First-principles data

We ran PBE+D3 on B1 BaO and found that its cell parameter a is 5.529 angstrom. As measured, it has a = 5.539 Å (NaCl type, 298 K).

When tetragonal SnF<sub>4</sub> (I4/mmm) is calculated with LAK, the ΔE<sub>f</sub> is -2.70 eV atom⁻¹. Experimentally, it has a formation enthalpy of -1188 kJ/mol, or -2.463 eV/atom (298.15 K).

When B11 ZrAg is calculated with PBE, the cell parameter a is 3.497 angstrom and the c is 6.639 angstrom. In experiments on it, a = 3.468, c = 6.603 Å (diffraction).

We ran r2SCAN on CsCl-type TlCl (remark: of the electrons alone, at long wavelengths) and found that its refractive index n is 2.22 and its refractive index anisotropy (Δn) is 0.000. When TlCl (Pm-3m) is measured, the refractive index is 2.193 (single crystal).

When trigonal Bi<sub>4</sub>GeTe<sub>7</sub> (P-3m1) is calculated with r²SCAN0, the theoretical direct band gap is 1.89 eV. As measured, Bi4GeTe7 (P-3m1) has a band gap of 0.22 eV (0 K, intrinsic conductivity against temperature).

When cubic Pd<sub>2</sub>ZrGa (Fm-3m) is calculated with r²SCAN+D3, the cell parameter a is 6.376 angstrom. In the lab, Pd2ZrGa (Fm-3m) shows a = 6.375 Å (polycrystal, powder XRD).

When monoclinic Ni<sub>3</sub>Sn<sub>4</sub> (C2/m) is calculated with rVV10, the cell parameter a is 12.409 angstrom, the lattice constant b is 4.138 angstrom, the c is 5.314 angstrom and the unit-cell angle β is 105.07 °. Experimentally, it has a = 12.214, b = 4.06, c = 5.219 Å (diffraction, on the paper's own axes).

When hcp Zn (P63/mmc) is calculated with LAK, Reuss's bound, as under hydrostatic pressure, the K<sub>0</sub> is 73 GPa. In experiments on it, the bulk modulus is 59.8 GPa (hcp, isothermal).